NaHTeO4 (P2_1/c), on the lattice of NaHSeO4 by r²SCAN → mean distance to the nearest neighbour 1.617 Å, mean distance from the Te site to its 4 nearest neighbours 1.828 Å
AlSb (F-43m) by TPSS → volume 29.9 Å³/atom; vs experiment: volume = 28.86 Å³/atom (diffraction)
FeSeS (Pmn2_1), -2.4% biaxial strain in the (100) plane by PBEsol → longest distance from S to its first shell of neighbours 2.374 Å, strain normal to the (100) plane 1.421 %
ordered Ta0.5Nb0.5N (P-6m2), -1% uniaxial strain along [0001] by optB88-vdW (remark: doubtful) → density of states within about 0.2 eV of the Fermi level 0.072 states/eV per atom
LuGaO3 (P6_3/mmc) by LDA → volume 11.7 Å³/atom
Ge3Hf3N8 (P-6) by PBE → mean electron mass 0.32 m_e
δ-VN by MS2 → density of states within about 0.2 eV of the Fermi level 0.816 states/eV per atom, mean Fermi velocity 4.356 10⁵ m/s
Hg6S2Se3Te (P3m1) by LDA → bulk modulus 57 GPa
ordered In0.5Ga0.5Se (P3m1) by rev-vdW-DF2 → volume 27.3 Å³/atom
Mg2ZnSTe2 (P3m1) by PBE → lowest optical phonon at the zone centre (negative if imaginary) 33.62 cm⁻¹
ordered Ta0.5Nb0.5W (C2/m), C2/m order with 44% unlike pairs by PBE → density of states within about 0.4 eV of the Fermi level 0.720 states/eV per atom, energy relative to the P2/m order -1.983 meV/atom
In2Al5As7 (I-4m2), -3% biaxial strain in the (110) plane by PET-MAD-S 1.6 (machine-learned potential) → volume 23.6 Å³/atom
TiMoAlC (P-6m2), at 8 GPa by PBEsol → volume 12.7 Å³/atom
ScGe2BiSe5 (P3m1) by rev-vdW-DF2 → energy of formation -0.64 eV/atom
ordered LiGa0.5Al0.5Ge (P-4m2) by PBE → energy relative to the R3m order 0.202 meV/atom
TaNbMo2P4 (P3m1), +1.8% shear strain between [1-100] and [0001] by PBE → density of states within about 0.2 eV of the Fermi level 0.457 states/eV per atom, energy relative to the unstrained cell 2.770 meV/atom, shear stress 3.233 GPa
rock-salt ZrAs by PBEsol → volume 19.7 Å³/atom; vs experiment: ZrAs (P63/mmc): volume = 20.16 Å³/atom (diffraction)
monoclinic Cu2SnS3, +2% biaxial strain in the (001) plane by LDA → volume 19.5 Å³/atom; vs experiment: unstrained Cu2SnS3 (Cc): volume = 20.11 Å³/atom (diffraction)
NbZrCrN3 (I4mm) by r²SCAN (remark: not the ground state; doubtful: it includes the strain energy of another functional's geometry) → energy of formation -1.23 eV/atom
CaAl2HfO6 (Imm2), +1.2% uniaxial strain along [100] by HSE06@PBE → computed smallest direct gap 6.055 eV
Pb3GeSe4 (Pm-3m) by PBEsol → bulk modulus 58 GPa
InGa2P3 (P3m1), on the lattice of InGa2As3 by PBEsol → computed smallest direct gap 0.260 eV
cubic PbVO3 by HSE06 → net moment 0.20 μB/atom
YScAl2O6 (I-42m) by MACE-MPA-0+D3(BJ) (machine-learned potential) → volume 9.7 Å³/atom